Simulation summary

## Mg2SiO4 in Fd-3m, -1.5% uniaxial strain along [111]
PBEsol+D3(BJ) results
strain-induced change in total energy: 2.124 meV per atom
tension-positive uniaxial stress: -4.821 GPa

## Rb2TeBr6 in I4/m
r²SCAN results
E_form: -1.31 eV per atom

## HfGe in P21/m
TM results
electronic DOS in a window of about ±0.4 eV centered on the Fermi energy: 0.354 states/eV per atom

## Ga2Si4O11 in P-1
TASK results
average electron effective mass: 0.59 m₀

## Sc4C3 in I-43d
B3LYP results
volume: 13.7 Å³ per atom

## Sn4AsI5 in C2/m
HSE results
average bond length from I to its 3 closest atoms: 3.210 Å

## BC8 Si, at 2 GPa
PET-OMAD-S (machine-learned potential) results
isotropic shear modulus μ (Hill approximation): 30.75 GPa
VRH Young's modulus: 83.20 GPa
elastic constant C11: 156.9 GPa
elastic constant C12: 63.04 GPa
elastic constant C44: 23.02 GPa
ν_H: 0.353
lab value: Si (Fd-3m): shear modulus 66.6 GPa (isotropic aggregate from single-crystal elastic constants); Si (Fd-3m) at ambient pressure: Poisson's ratio 0.22 (298 K); Si (phase not stated) at ambient pressure: Young's modulus 165 GPa (melt-infiltrated phase in composite matrix, nanoindentation)

## ordered LiMg0.5Zn0.5 in Fm-3m
vdW-DF-cx results
elastic constant C44: 45.78 GPa
ν_H: 0.255

## Ba2HfPdO6 in Fm-3m
rSCAN results
volume: 13.5 Å³ per atom

## LN-type ZnTiO3
GGA-PBEsol results
structural energy difference relative to the R-3 form: 27.07 meV per atom

## ordered Mg0.8Zn0.2Te in R3m
GGA-PBEsol results
harmonic average of the effective mass of holes over crystal directions: 0.354 m₀

## Ba2IrZnO6 in Fm-3m, -1% biaxial strain in the (001) plane
PET-OMat-S (machine-learned potential) results
remark: not the ground state
volume: 13.7 Å³ per atom

## ZrV3C2N2 in Pmmm
GGA-PBEsol results
theoretical bandgap energy: 0.00 eV

## hcp Ru, +3% uniaxial strain along [11-20]
PET-OMAD-S (machine-learned potential) results
volume: 13.5 Å³ per atom
lab value: unstrained Ru (P63/mmc): volume 13.55 Å³/atom (diffraction)

## Ba2RhTaO6 in Fm-3m
HSE results
lowest zone-center optical phonon frequency (negative if imaginary): 123.5 cm-1

## wurtzite ZnS, at 2 GPa
r²SCAN results
Tr(κ_L)/3 at 300 K: 42.08 W/m-K
300 K lattice thermal conductivity (LTC) transverse to the c axis: 42.49 W/m-K
c-axis component of the lattice thermal conductivity tensor at 300 K: 41.25 W/m-K
average κ_L at 300 K (isotopically pure): 47.78 W/m-K
lab value: ZnS (phase not stated) at ambient pressure: thermal conductivity 27 W/(m K) (polycrystal, CVD, multispectral grade); ZnS (wurtzite, P63mc) at ambient pressure: thermal conductivity 27 W/(m K) (in the basal plane)

## AgLiHgSiS4 in I-4
PBEsol+D3(BJ) results
lowest zone-center optical phonon frequency (negative if imaginary): 25.56 cm-1

## Tl2SnZn2Te4 in C2/m
optB88-vdW results
theoretical bandgap energy: 0.29 eV

## Mg3SnSe4 in Cmmm
optB88-vdW results
theoretical bandgap energy: 0.72 eV

## Ni2CuMg3 in P-3m1
PET-OMat-S (machine-learned potential) results
isotropic shear modulus μ (Hill approximation): 29.97 GPa
VRH Young's modulus: 80.34 GPa
elastic constant C11: 152.4 GPa
elastic constant C12: 59.12 GPa
elastic constant C13: 40.29 GPa
elastic constant C33: 170.2 GPa

## NbZr3C4 in Pmmm
HSE results
theoretical bandgap energy: 0.00 eV

## Rb5CuSb2 in R-3m
GGA-PBEsol results
remark: without LO-TO splitting
top zone-centre optical mode: 240 cm-1

## Ir6Cu3Mg2Zn in Cmm2
r²SCAN results
volume: 14.0 Å³ per atom

## Sr2AgSb in R-3m
GGA-PBEsol results
remark: without LO-TO splitting
top zone-centre optical mode: 119 cm-1